tetragonal Sc2IrAg (space group P4/mmm) | HSE06 | K0 131 GPa
rhombohedral ZrPtSi2 (space group R-3m) | PET-OMat-S (machine-learned potential) | lowest zone-center optical phonon frequency (negative if imaginary) 109.0 cm^-1
rhombohedral Cd2HgO3 (space group R-3m) | PBEsol | K0 110 GPa
monoclinic calcium pyrovanadate (space group C2/m) | PBEsol | Voigt–Reuss–Hill shear modulus 30.03 GPa | Young's modulus E in the Hill approximation 79.78 GPa | Voigt-Reuss-Hill Poisson ratio ν_VRH 0.329 | longitudinal wave speed cL in a polycrystal 6.223 km/s | transverse sound velocity vt of the polycrystalline aggregate 3.144 km/s
orthorhombic zirconium monogermanide (space group Cmcm), -1.5% biaxial strain parallel to (001) | PBEsol (remark: without LO-TO splitting) | highest phonon wavenumber at q = 0 (without LO–TO splitting) 260 cm^-1
half-Heusler MnCoTe, +3% uniaxial deformation along [111], cell otherwise fixed | PBEsol | lowest zone-center optical phonon frequency (negative if imaginary) 171.3 cm^-1
tetragonal ordered GaAs0.2Sb0.8 (space group I-4m2) | r2SCAN0 | computed smallest direct gap 1.289 eV; vs measured: GaAs0.2Sb0.8 (alloy, F-43m): band gap 0.68 eV (polycrystal, 300 K, optical)
trigonal ordered In0.5Ga0.5Sb (space group P3m1) | PET-MAD-S 1.6 (machine-learned potential) | c44 21.76 GPa | Voigt-Reuss-Hill Poisson ratio ν_VRH 0.267 | theoretical Vickers hardness (Hv, empirical model) 3.697 GPa | longitudinal wave speed cL in a polycrystal 3.721 km/s | transverse sound velocity vt of the polycrystalline aggregate 2.099 km/s | θD from elastic constants 219.0 K
orthorhombic ordered ZnS0.8Se0.2 (space group Imm2) | PET-OMat-S (machine-learned potential) | lowest zone-center optical phonon frequency (negative if imaginary) 61.26 cm^-1 | lattice thermal conductivity (κxx + κyy + κzz)/3 at 300 K 16.41 W m⁻¹ K⁻¹ | mean phonon thermal conductivity κph at 300 K, excluding phonon-isotope scattering 17.27 W m⁻¹ K⁻¹
Ga3AlAs2N2 (space group P3m1) | PBEsol | E_f -0.14 eV atom⁻¹
monoclinic MgNbVO2F8 (space group Cm) | PET-OMat-S+D3(BJ) (machine-learned potential) (remark: without LO-TO splitting) | highest phonon wavenumber at q = 0 (without LO–TO splitting) 1072 cm^-1
TiIr2Al (space group I4/mmm) | HSEsol+SOC | mean atomic volume 13.8 Å^3/atom
cubic MnRu2As (space group Fm-3m) | HISS | average DOS within approximately ±0.2 eV of the Fermi level 0.298 states/eV per atom | spin polarisation in the vicinity of the Fermi level 74.17 % | highest spin moment of any atom 4.097 Bohr magnetons
orthorhombic ordered Ga0.25Al0.75N (space group Amm2) | HSE06 | computed smallest direct gap 4.502 eV; vs measured: Ga0.25Al0.75N (alloy, P63mc): band gap 5.2 eV (film, doped, 295 K, photoluminescence)
hexagonal Lu4SnC2Sb (space group P-6m2) | BEEF-vdW | E_f -0.64 eV atom⁻¹
cubic lanthanum oxyfluoride (space group F-43m) | PBEsol | lowest zone-center optical phonon frequency (negative if imaginary) 236.1 cm^-1 | lattice thermal conductivity (κxx + κyy + κzz)/3 at 300 K 10.16 W m⁻¹ K⁻¹ | mean phonon thermal conductivity κph at 300 K, excluding phonon-isotope scattering 10.16 W m⁻¹ K⁻¹
rhombohedral TaMo6 (space group R-3m) | PBEsol | average DOS within approximately ±0.2 eV of the Fermi level 0.505 states/eV per atom | Voigt–Reuss–Hill shear modulus 124.0 GPa | Young's modulus E in the Hill approximation 322.7 GPa | c11 429.2 GPa | c12 180.9 GPa | c13 202.6 GPa
tetragonal CrNi4 (space group I4/m) | PET-OMat-S (machine-learned potential) (remark: without LO-TO splitting) | highest phonon wavenumber at q = 0 (without LO–TO splitting) 283 cm^-1
cubic SrLaAgCu (space group F-43m), fixed CaLaAgCu cell | r²SCAN | ρ(300 K) 28.2 μΩ-cm
TaAu3Zn2 (space group P4/mmm), on the lattice of TaCu3Zn2 | r2SCAN+SOC | average DOS within approximately ±0.2 eV of the Fermi level 0.314 states/eV per atom
γ-nickel(II) orthosilicate, +1.6% biaxial strain parallel to (110) | HSE06 | highest spin moment of any atom 1.746 Bohr magnetons | strain energy 5.768 meV atom⁻¹ | mean in-plane normal stress in the tension-positive convention 6.118 GPa; vs measured: Ni2SiO4 (Pnma): ordered moment 2.08 μB (for Ni, the larger of two sites' moments, at 2 K, by neutron diffraction, on a powder)
rhombohedral ordered Mg0.8Cd0.2Se (space group R3m) | HSE06 | computed smallest direct gap 2.659 eV
hexagonal CeNiAs (space group P63/mmc) | OFR2 | mean atomic volume 18.9 Å^3/atom
zinc aluminate spinel (space group Fd-3m), -2.25% uniaxial deformation along [110], cell otherwise fixed | HSE06+BSE | n at 589 nm including e–h interaction 1.825; vs measured: unstrained ZnAl2O4 (gahnite, Fd-3m): refractive index 1.78 (at 589 nm)